Compound & Symmetry & Functional & Remark & Result & measured \\
\hline
BiCrO₄ & I4₁/amd & DFT-r2SCAN & the magnetic order is undecided & largest atomic moment 0.84 μB; magnetisation 0.14 T; size of the spin polarisation at Fermi level 100 %; lead of parallel spins over the best other order 22 meV per magnetic atom & - \\
PbCuO₂ & P4/nmm & r2SCAN+rVV10 & - & largest atomic moment 0.47 μB; magnetisation 0.00 T; lead of parallel spins over the best other order -45 meV per magnetic atom & - \\
Na11Bi4 & Pm & DFT-r2SCAN & - & largest atomic moment 0.09 μB; magnetisation 0.01 T; size of the spin polarisation at Fermi level 15 % & - \\
PbSb2O6-type manganese(II) antimonate & - & r2SCAN+U+rVV10 & - & largest atomic moment 4.34 μB; magnetisation 0.00 T; lead of parallel spins over the best other order -4 meV per magnetic atom & saturation moment per atom 0.5444 μB (powder, in a saturating field, 2.4 K, pulsed-field magnetisation up to 25 T); MnSb2O6 (P321): ordered moment 4.12 μB (for Mn, 6 K, neutron powder diffraction) \\
LiCu2FeO4 & C2/c & DFT-r2SCAN & - & largest atomic moment 3.76 μB; magnetisation 0.00 T; lead of parallel spins over the best other order -5 meV per magnetic atom & - \\
double perovskite Sr₂MgOsO₆ & - & DFT-r2SCAN & - & largest atomic moment 0.90 μB; magnetisation 0.19 T; size of the spin polarisation at Fermi level 100 %; lead of parallel spins over the best other order 32 meV per magnetic atom & - \\
Rb₂MoF₅ & P4/mmm & DFT-r2SCAN & - & largest atomic moment 1.65 μB; magnetisation 0.00 T; lead of parallel spins over the best other order -51 meV per magnetic atom & - \\
VCrSb₄ & P4/nbm & DFT-r2SCAN & - & largest atomic moment 3.59 μB; magnetisation 0.25 T; size of the spin polarisation at Fermi level 61 %; lead of parallel spins over the best other order 8 meV per magnetic atom & - \\